Calculated properties

Task: estimate the r2SCAN result for wolframite-type scandium orthotantalate.
Answer: cell parameter a 4.807 Å, length of lattice vector b 5.690 Å, c-axis lattice parameter 5.111 Å, mass per unit volume 6.891 g/cm^3, mean NN distance 1.952 Å and conventional-cell β 91.42 degrees

Q: What does r2SCAN give for tialite (dialuminium titanium pentaoxide) (uniaxial [010] strain of +2.4%)?
A: The cell parameter a is 3.562 Å, the length of lattice vector b is 9.571 Å, the c-axis lattice parameter is 9.650 Å, the mass per unit volume is 3.671 g/cm^3, the mean NN distance is 1.857 Å and the minimum distance from O to its nearest neighbors is 1.842 Å.
When Al2TiO5 (orthorhombic pseudobrookite type, Cmcm) is measured, a = 3.593, b = 9.431, c = 9.637 Å (powder, 300 K, Cmcm setting, time-of-flight neutron diffraction, on the paper's own axes). When unstrained Al2TiO5 (orthorhombic, Cmcm) is measured, the density is 3.62 g/cm³.

Q: What does PBEsol give for Mn2LaGe2N (Cmmm, #65)?
A: The cell parameter a is 5.647 Å, the length of lattice vector b is 5.654 Å, the c-axis lattice parameter is 5.517 Å, the mass per unit volume is 7.694 g/cm^3, the mean NN distance is 2.292 Å and the minimum distance from La to its nearest neighbors is 2.758 Å.

Task: estimate the r2SCAN+D3(BJ) result for SnMo3S6Se2 (P3m1, #156).
Answer: cell parameter a 3.307 Å, c-axis lattice parameter 24.84 Å, mass per unit volume 5.343 g/cm^3 and mean NN distance 2.469 Å

Q: What does r2SCAN give for RuSrP (P4/nmm, #129)?
A: The cell parameter a is 4.019 Å, the c-axis lattice parameter is 9.086 Å, the mass per unit volume is 4.970 g/cm^3, the mean NN distance is 2.624 Å, the minimum distance from P to its nearest neighbors is 2.328 Å and the longest center-to-vertex distance in the P coordination polyhedron is 2.328 Å.

Task: estimate the r2SCAN result for zinc-blende beryllium telluride.
Answer: cell parameter a 5.657 Å, mass per unit volume 5.012 g/cm^3, mean NN distance 2.450 Å and avg. distance from Te to its 4 NNs 2.450 Å
When BeTe (F-43m) is measured, a = 5.59 Å (zincblende) and the density is 5.09 g/cm³ (zincblende, calculated density).

Q: What does r2SCAN give for SnSi4C5 (I-4m2, #119)?
A: The cell parameter a is 3.169 Å, the c-axis lattice parameter is 22.58 Å, the mass per unit volume is 4.262 g/cm^3 and the mean NN distance is 1.923 Å.

Task: estimate the r2SCAN result for Co2NiSi3P6 (C2) (+1.2% biaxial strain in the (010) plane).
Answer: cell parameter a 11.94 Å, length of lattice vector b 4.894 Å, c-axis lattice parameter 7.394 Å, mass per unit volume 3.704 g/cm^3, mean NN distance 2.188 Å and minimum distance from Ni to its nearest neighbors 2.193 Å

Task: estimate the r2SCAN result for WPtBaO6 (P312, #149).
Answer: cell parameter a 5.293 Å, c-axis lattice parameter 5.705 Å, mass per unit volume 7.345 g/cm^3 and mean NN distance 2.022 Å

Q: What does PBEsol give for AuNi2Pt3 (P4/mmm, #123) (P = 5 GPa)?
A: The cell parameter a is 2.718 Å, the c-axis lattice parameter is 11.06 Å, the mass per unit volume is 18.28 g/cm^3, the mean NN distance is 2.592 Å, the minimum distance from Pt to its nearest neighbors is 2.563 Å and the longest center-to-vertex distance in the Pt coordination polyhedron is 2.854 Å.

Q: What does r2SCAN give for Li4HF3 (Pm-3m, #221)?
A: The cell parameter a is 3.998 Å, the mass per unit volume is 2.228 g/cm^3, the mean NN distance is 1.999 Å, the minimum distance from Li to its nearest neighbors is 1.999 Å and the longest center-to-vertex distance in the Li coordination polyhedron is 1.999 Å.

Q: What does r2SCAN give for Pb2K2S3 (C2/m, #12)?
A: The cell parameter a is 14.21 Å, the length of lattice vector b is 4.375 Å, the c-axis lattice parameter is 7.607 Å, the mass per unit volume is 4.245 g/cm^3, the mean NN distance is 2.809 Å and the conventional-cell β is 103.0 degrees.

Q: What does r2SCAN give for Ga3InAs4 (Pm, #6)?
A: The cell parameter a is 6.716 Å, the length of lattice vector b is 4.066 Å, the c-axis lattice parameter is 7.068 Å, the mass per unit volume is 5.365 g/cm^3, the mean NN distance is 2.472 Å and the conventional-cell β is 90.00 degrees.

Q: What does r2SCAN give for AlLaLi2O4 (I-42m, #121)?
A: The cell parameter a is 5.187 Å, the c-axis lattice parameter is 6.660 Å, the mass per unit volume is 4.518 g/cm^3 and the mean NN distance is 1.907 Å.

Task: estimate the r2SCAN result for AlGa2P3 (P3m1, #156) (-1% biaxial strain parallel to (0001)).
Answer: cell parameter a 3.821 Å, c-axis lattice parameter 9.494 Å, mass per unit volume 3.588 g/cm^3, mean NN distance 2.347 Å, minimum distance from Al to its nearest neighbors 2.347 Å and longest center-to-vertex distance in the Al coordination polyhedron 2.365 Å

Task: estimate the r2SCAN result for Ba2H3I (P-3m1, #164).
Answer: cell parameter a 4.511 Å, c-axis lattice parameter 8.096 Å, mass per unit volume 4.709 g/cm^3 and mean NN distance 2.834 Å
Measurements on it find a = 4.519 Å (single crystal, single-crystal X-ray diffraction).

Q: What does r2SCAN+D3(BJ) give for Zr3SSe5 (P3m1, #156) (P = 2 GPa)?
A: The cell parameter a is 3.729 Å, the c-axis lattice parameter is 17.75 Å, the mass per unit volume is 5.441 g/cm^3 and the mean NN distance is 2.647 Å.

Task: estimate the r2SCAN result for Ca4SeTe3 (Cmmm, #65) (uniaxial [010] strain of -1.5%).
Answer: cell parameter a 8.897 Å, length of lattice vector b 12.36 Å, c-axis lattice parameter 4.444 Å, mass per unit volume 4.229 g/cm^3, mean NN distance 3.068 Å and minimum distance from Te to its nearest neighbors 3.090 Å

Q: What does HSE06 give for InSc5N6 (P2/m, #10)?
A: The cell parameter a is 5.529 Å, the length of lattice vector b is 3.197 Å, the c-axis lattice parameter is 7.811 Å, the mass per unit volume is 5.095 g/cm^3, the mean NN distance is 2.236 Å and the conventional-cell β is 90.23 degrees.

Q: What does r2SCAN give for LiO8 (Cm, #8)?
A: The cell parameter a is 7.933 Å, the length of lattice vector b is 5.932 Å, the c-axis lattice parameter is 4.941 Å, the mass per unit volume is 2.414 g/cm^3, the mean NN distance is 1.315 Å and the conventional-cell β is 127.0 degrees.

Q: What does r2SCAN give for AuNb2Ta3 (P4/mmm, #123)?
A: The cell parameter a is 3.354 Å, the c-axis lattice parameter is 9.535 Å, the mass per unit volume is 14.33 g/cm^3 and the mean NN distance is 2.832 Å.

Task: estimate the r2SCAN result for NH4At (Imm2, #44).
Answer: cell parameter a 5.391 Å, length of lattice vector b 7.428 Å, mass per unit volume 3.659 g/cm^3 and mean NN distance 1.298 Å

Task: estimate the PBEsol result for Zn2AgHf (Immm, #71).
Answer: cell parameter a 4.486 Å, length of lattice vector b 4.487 Å, c-axis lattice parameter 6.360 Å, mass per unit volume 10.82 g/cm^3, mean NN distance 2.749 Å and avg. distance from Ag to its 8 NNs 2.750 Å

Q: What does r2SCAN give for CuPdLa2 (Amm2, #38)?
A: The cell parameter a is 4.631 Å, the length of lattice vector b is 3.979 Å, the c-axis lattice parameter is 11.07 Å, the mass per unit volume is 7.290 g/cm^3 and the mean NN distance is 2.958 Å.

Task: estimate the r2SCAN result for Na2GeBr2Cl2 (Cmmm, #65) (uniaxial [010] strain of +2%).
Answer: cell parameter a 7.884 Å, length of lattice vector b 12.13 Å, c-axis lattice parameter 3.973 Å, mass per unit volume 3.053 g/cm^3, mean NN distance 2.770 Å and minimum distance from Br to its nearest neighbors 2.813 Å

Q: What does r2SCAN give for In2HgCu2S5 (Cm, #8)?
A: The cell parameter a is 20.69 Å, the length of lattice vector b is 3.967 Å, the c-axis lattice parameter is 5.593 Å, the mass per unit volume is 5.385 g/cm^3, the mean NN distance is 2.359 Å and the conventional-cell β is 105.4 degrees.

Q: What does r2SCAN give for Al3In2N5 (R3m, #160)?
A: The cell parameter a is 3.256 Å, the c-axis lattice parameter is 40.51 Å, the mass per unit volume is 5.098 g/cm^3, the mean NN distance is 1.929 Å, the minimum distance from In to its nearest neighbors is 2.088 Å and the longest center-to-vertex distance in the In coordination polyhedron is 2.178 Å.

Task: estimate the PBEsol result for CdCN2 (cadmium carbodiimide) (R-3m, #166).
Answer: cell parameter a 3.535 Å, c-axis lattice parameter 14.53 Å, mass per unit volume 4.827 g/cm^3, mean NN distance 1.517 Å and avg. distance from Cd to its 6 NNs 2.361 Å
Experimentally, it has a = 3.532, c = 14.555 Å (diffraction).

Q: What does HSE06 give for CsKCd2SPo2 (Cm) (+2.4% biaxial strain in the (001) plane)?
A: The cell parameter a is 15.30 Å, the length of lattice vector b is 4.837 Å, the c-axis lattice parameter is 8.794 Å, the mass per unit volume is 5.155 g/cm^3, the mean NN distance is 2.882 Å and the minimum distance from S to its nearest neighbors is 2.520 Å.

Task: estimate the r2SCAN+D3(BJ) result for ZrS3 (zirconium trisulphide) (P21/m, #11) (uniaxial [100] strain of +0.75%).
Answer: cell parameter a 5.173 Å, length of lattice vector b 3.630 Å, c-axis lattice parameter 8.972 Å, mass per unit volume 3.725 g/cm^3, mean NN distance 2.331 Å and minimum distance from Zr to its nearest neighbors 2.603 Å
In the lab, ZrS3 (P21/m) shows a = 5.111, b = 3.618, c = 8.973 Å (powder XRD at room temperature, on the paper's own axes). In the lab, unstrained ZrS3 (P21/m) shows a density of 3.82 g/cm³.

Q: What does r2SCAN give for ZnHgMg2S4 (P3m1, #156) (P = 1 GPa)?
A: The cell parameter a is 3.973 Å, the c-axis lattice parameter is 13.06 Å, the mass per unit volume is 4.118 g/cm^3, the mean NN distance is 2.412 Å, the minimum distance from Hg to its nearest neighbors is 2.524 Å and the longest center-to-vertex distance in the Hg coordination polyhedron is 2.526 Å.

Q: What does HSE06 give for ZnMnBaF6 (P312, #149)?
A: The cell parameter a is 5.519 Å, the c-axis lattice parameter is 5.546 Å, the mass per unit volume is 4.218 g/cm^3 and the mean NN distance is 2.119 Å.